Calculated properties

| formula | space group | case | experimental value | method | remark | result |
|---|---|---|---|---|---|---|
| MoOS | F-43m, No. 216 | +5.4% shear deformation between [001] and [110] | - | DFT (PBE) | - | calculated band gap 0.3 eV |
| GaAlN2 | Cm, No. 8 | - | - | DFT (PBE) | - | harmonic average of the effective mass of holes over crystal directions 0.517 m_0 |
| LuGa2AlO6 | R3, No. 146 | - | - | DFT (PBE) | - | harmonic average of the effective mass of holes over crystal directions 1.988 m_0 |
| PFeNi2O6 | R3, No. 146 | - | - | DFT-LDA | doubtful: it includes the strain energy of another functional's geometry | formation energy per atom -1.5 eV/atom |
| TiNiSi2 | P4/mmm, No. 123 | (110)-plane biaxial strain: -1.5% | - | DFT (PBE) | - | calculated band gap 0.0 eV |
| SnCdS2 | P-6m2, No. 187 | in the unit cell of SnHgS2 | - | rev-vdW-DF2 | - | average nearest-neighbor distance 2.559 Å; average nearest-neighbor distance at the 3-coordinate Cd site 2.420 Å |
| LiSbO3 | R-3 | - | LiSbO3 (Pnna): volume = 10.78 Å³/atom (diffraction) | r2SCAN meta-GGA | - | average volume per atom 11 A^3/atom |
| AlB5N6 | P-6m2, No. 187 | - | - | rVV10 | - | a 2.653 Å; lattice parameter c 19.91 Å; crystal density 2.259 g/cc; average nearest-neighbor distance 1.531 Å |
| Ni4SiGe3 | Pm | +1% uniaxial strain along [010] | - | DFT (PBEsol) | - | a 5.222 Å; b lattice parameter 3.468 Å; lattice parameter c 5.660 Å; crystal density 7.788 g/cc; average nearest-neighbor distance 2.309 Å; minimum first-shell coordination distance d_min of Si 2.259 Å |
| Ge3Ga2S6 | R3m | - | - | DFT-LDA | - | formation energy per atom -0.6 eV/atom |
| Zn2TeS | P4/mmm | - | - | DFT (PBEsol) | - | density of states within about 0.2 eV of the Fermi energy 0.291 states/eV per atom; ⟨v_F⟩ 5.907 10⁵ m/s |
| SnSiS2Se2 | - | 2D sheet, in-plane strain: +6%, biaxial | - | DFT (PBEsol) | doubtful | VBM depth below vacuum 6.5 eV |